Y2Ni (C2/m) | r²SCAN | V/N 24.5 Å3/atom
LiPt2CdGa2 (P-3m1) | r²SCAN | V/N 15.7 Å3/atom
CaAg2CrF8 (P2/m) | r2SCAN+U | V/N 14.2 Å3/atom
Tl4Y3BiTe8 (R-3m) | r2SCAN+rVV10 | V/N 34.4 Å3/atom
SmPuN2Br (P21/m) | r²SCAN | V/N 21.7 Å3/atom
MnRuPdGa (F-43m) | r²SCAN | V/N 13.9 Å3/atom
MgSnTe2 (P3m1) | r2SCAN+rVV10 | V/N 33.7 Å3/atom
Zr2Rh6C (Fm-3m) | r²SCAN | V/N 14.2 Å3/atom
VFeAlC (P-3m1) | r²SCAN | V/N 11.2 Å3/atom
LaBi2O4At (P4/mmm) | r²SCAN | V/N 20.1 Å3/atom
KInGa2Cl8 (P-3m1) | r2SCAN+rVV10 | V/N 35.2 Å3/atom
Na5CuO2Se (P4/mmm) | r²SCAN | V/N 19.0 Å3/atom
ordered Zr3In0.5Ga0.5 (P4/mmm) | r²SCAN | V/N 21.4 Å3/atom
C12H10CoN6O6 (P21/c) | r2SCAN+rVV10 | V/N 9.9 Å3/atom
Y6C3OS2 (C2/m) | r²SCAN | V/N 17.9 Å3/atom
LaAg2Zn2 (I4/mmm) | r²SCAN | V/N 21.2 Å3/atom
Ni2Te3 (R-3c) | r²SCAN | V/N 21.6 Å3/atom
ZrVO4 (I41md) | r2SCAN+U | V/N 11.3 Å3/atom
Ti2Pd2Zn3 (C2/m) | r²SCAN | V/N 15.2 Å3/atom
Hf2Ru3Ir3 (Pmmm) | r²SCAN | V/N 15.2 Å3/atom
YbAu2 (I4/mmm) | r²SCAN | V/N 20.8 Å3/atom [measured: volume = 19.53 Å³/atom (diffraction)]
Y2NiIr (Amm2) | r²SCAN | V/N 20.8 Å3/atom
MgSn5 (C2/m) | r²SCAN | V/N 26.0 Å3/atom
PbCdF6 (P-31c) | r²SCAN | V/N 15.5 Å3/atom